9R-SiC by DFT (r2SCAN) -> calculated E_gap 2.64 eV [measured: SiC (α, P63mc): band gap 3.02 eV (indirect)]
CsSe4S5 (P-1) by hybrid DFT (HSE06) -> calculated E_gap 1.58 eV
Ag (Fm-3m) by DFT (r2SCAN) -> calculated E_gap 0.00 eV [measured: band gap 0 eV (a metal, no gap)]
KAgSe (P4/nmm) by hybrid DFT (HSE06) -> calculated E_gap 1.43 eV